Computed values

At the MGGAC level, MoSeTe (#164) shows an average DOS within approximately ±0.2 eV of the Fermi level of 0.458 states/eV per atom.

According to r2SCAN, KHClI (#6) (external pressure of 8 GPa) (remark: without LO-TO splitting) has a highest phonon wavenumber at q = 0 (without LO–TO splitting) of 1099 cm-1.

As measured, MgGeN2 (Pna21) has a band gap of 4.28 eV (film, optical transmittance). According to r²SCAN+D3(BJ), MgGeN$_{2}$ (#122) has a computed E$_{g}$^dir of 3.205 eV.

According to PBEsol, LuSc$_{2}$InGaN$_{5}$ (#44) has a cell volume per atom of 11.5 Å3/atom.

According to MS-PBEl, Ca$_{2}$Cd$_{3}$Se$_{4}$Te (#8) (uniaxial [100] strain of +2.25%) has a computed energy gap of 0.78 eV.

At the OFR2 level, Au$_{2}$InSnBiSb (#115) shows a cell volume per atom of 25.6 Å3/atom.

According to PET-MAD-S 1.6+D3(BJ) (machine-learned potential), Hf2S3Se (C2/m) has a compression modulus of 34 GPa.

When SrAuSn (Pnma) is measured, the volume is 25.91 Å³/atom (diffraction). According to r²SCAN+SOC, SrAuSn (P4/nmm) has a cell volume per atom of 28.3 Å3/atom.

According to PBEsol, ordered Si$_{0.4375}$Ge$_{0.5625}$ (#156) (uniaxial [0001] strain of +0.8%) has an energy relative to the unstrained structure of 0.756 meV/atom and a tension-positive uniaxial stress of 1.407 GPa.

According to evGW0@r²SCAN, NbRhSn half-Heusler (uniaxial [111] strain of -0.75%) has a computed E$_{g}$^dir of 1.558 eV.

At the HSEsol level, Ir$_{2}$PtNi (#119) shows a computed energy gap of 0.00 eV.

At the r2SCAN level, Ra$_{2}$SrS$_{3}$ (#71) shows a low-frequency dielectric constant of 14.0.

At the MACE-MPA-0 (machine-learned potential) level, ordered K$_{0.25}$Rb$_{0.75}$ClF (#38) (+3.6% shear deformation between [001] and [100]) shows an energy relative to the unstrained structure of 0.138 meV/atom and a shear component of the stress tensor of 0.048 GPa.

At the LDA level, AlBN$_{2}$ (#6) (+2% [100] uniaxial strain, lateral dimensions fixed) (remark: without LO-TO splitting) shows a highest phonon wavenumber at q = 0 (without LO–TO splitting) of 1374 cm-1.

According to r2SCAN, TiNiCu$_{2}$ (#129) has an enthalpy of formation of -0.18 eV per atom.

Experimentally, DyIrSi3 (I4mm) has an ordered moment of 8.7 μB (for Dy, average moment, incommensurate modulated structure, 161Dy Mossbauer). According to HSE12s, DyIrSi3 (I4mm) has an average DOS within approximately ±0.2 eV of the Fermi level of 0.215 states/eV per atom, a spin polarization P close to the Fermi level of 0.82 % and a maximum local spin moment of 5.050 Bohr magnetons.

According to TM, SrAgPdGe2 (I-4m2) has a cell volume per atom of 20.1 Å3/atom.

At the r²SCAN+rVV10 level, kesterite Cu$_{2}$ZnSnSe$_{4}$ (#82) (+0.5% (100) biaxial strain) shows an energy relative to the unstrained structure of 0.255 meV/atom and a mean in-plane stress σ$_{∥}$ (positive = tensile) of 0.358 GPa.

At the HSE06 level, Sr4As2N (I4/mmm) (remark: doubtful: the average over energy may be far from the value at the Fermi level itself, and can even change the other way) shows an average DOS within approximately ±0.2 eV of the Fermi level of 0.533 states/eV per atom.

According to HSE06, tetragonal BaO$_{2}$ (#139) (+3.6% shear deformation between [001] and [110]) has a computed E$_{g}$^dir of 3.849 eV.

According to PET-OMat-S (machine-learned potential), LaSc2In3Te6 (Cm) has a compression modulus of 28 GPa.

In the lab, WO3 (P4/ncc) shows a volume of 13.74 Å³/atom (diffraction). At the rev-vdW-DF2 level, tetragonal WO3 (P4/ncc) shows a cell volume per atom of 13.6 Å3/atom.

According to HSE06, GaAl$_{3}$N$_{3}$P (#38) has a cell volume per atom of 12.7 Å3/atom.

According to GAM, BaY (#187) has a resistivity–mean free path product in the basal plane of 18.93 10⁻¹⁶ Ω m² and a ρλ product along [001] of 17.86 10⁻¹⁶ Ω m².

At the PBEsol level, RbMgTlF$_{4}$ (#107) (-2.4% (001) biaxial strain) shows a cell volume per atom of 15.8 Å3/atom.

According to r2SCAN, AuGeAs2 (C2/m) has a unit-cell parameter a of 11.30 Å, a cell length b of 3.662 Å, a cell length c of 4.146 Å, a crystallographic density D$_{x}$ of 8.624 g/cm3, a mean nearest-neighbour distance of 2.558 Å and an angle between the a and c axes of the conventional cell of 109.8 deg.

At the HSE06+D3(BJ) level, SbNTe (P21/c) (+3% biaxial strain in the (001) plane, other dimensions held) (remark: doubtful: the cell isn't fully relaxed; without LO-TO splitting) shows a highest phonon wavenumber at q = 0 (without LO–TO splitting) of 2448 cm-1.

At the LDA level, Tl$_{7}$InS$_{4}$ (#156) (remark: doubtful: it includes the strain energy of another functional's geometry) shows a mixing energy relative to In$_{2}$S and Tl$_{2}$S in the P$\bar{3}$m1 structure of -1.464 meV/atom.

At the HISS level, VNbC$_{2}$ (#187) (keeping the TaNbC$_{2}$ lattice) (remark: without LO-TO splitting) shows a highest phonon wavenumber at q = 0 (without LO–TO splitting) of 675 cm-1.

At the r2SCAN level, NbV$_{2}$Si$_{6}$ (#21) shows an intrinsic resistivity at 300 K of 42.5 uOhm cm.

According to optB88-vdW, Ni$_{2}$Co$_{3}$Pd (#187) (-1% (11$\bar{2}$0) biaxial strain) has an average DOS within approximately ±0.2 eV of the Fermi level of 1.104 states/eV per atom, a spin polarization P close to the Fermi level of -71.61 % and a maximum local spin moment of 1.744 Bohr magnetons.

According to r2SCAN, ordered In$_{0.25}$Al$_{0.75}$As (#156) has a frequency of the lowest Γ-point optical mode (negative values denote imaginary frequencies) of 46.27 cm-1.